Computed values

Compound	Case	Functional	Calculated minimum direct band gap [eV]	lab value
chalcopyrite CuBS2	+1% biaxial strain in the (110) plane	HSE03	2.625	CuBS2 (I-42d): optical gap 3.61 eV (at an unstated temperature, by diffuse reflectance, on a powder)